{"compound": "cubic Y2FeAlO6", "space_group": "Fm-3m", "method": "LAK", "total magnetic moment per atom [μB per atom]": 0.10}
{"compound": "SmPd2Ga2", "space_group": "I4/mmm", "system": "-2% biaxial strain in the (110) plane", "method": "LDA", "total magnetic moment per atom [μB per atom]": 1.19}
{"compound": "tetragonal LaCo2As2", "space_group": "I4/mmm", "method": "r²SCAN", "total magnetic moment per atom [μB per atom]": 0.38, "experiment": "net moment = 0.176 μB/atom (with 1.98 Co atoms per formula unit, at 10 K, from the magnetisation in a field, on a polycrystal)"}
{"compound": "orthorhombic ZnCrAlO4", "space_group": "Imma", "method": "r²SCAN", "total magnetic moment per atom [μB per atom]": 0.00}
{"compound": "CoRh2", "space_group": "Fm-3m", "method": "r²SCAN", "total magnetic moment per atom [μB per atom]": 1.40}
{"compound": "trigonal Fe2PdMn", "space_group": "P3m1", "system": "(0001) biaxial strain, ε = +2%", "method": "rVV10", "remark": "not the ground state; doubtful", "total magnetic moment per atom [μB per atom]": 0.66}
{"compound": "Fe3Co4Ni5", "space_group": "Pmmm", "method": "r²SCAN", "total magnetic moment per atom [μB per atom]": 1.58}
{"compound": "hexagonal perovskite barium vanadium sulfide", "method": "PBE", "total magnetic moment per atom [μB per atom]": 0.15}
{"compound": "hexagonal V2STe2", "space_group": "P-6m2", "system": "ferromagnetic", "method": "PBEsol", "total magnetic moment per atom [μB per atom]": 0.24}
{"compound": "Bi2FeAlO6", "space_group": "R3", "method": "HSEsol", "remark": "not the ground state", "total magnetic moment per atom [μB per atom]": 0.50}
{"compound": "tetragonal Fe2NiNO", "space_group": "I4mm", "system": "(100) biaxial strain, ε = -1.6%", "method": "PBE", "total magnetic moment per atom [μB per atom]": 1.36}
{"compound": "rhombohedral Co5CrO8", "space_group": "R-3m", "method": "PBE+U", "total magnetic moment per atom [μB per atom]": 0.00}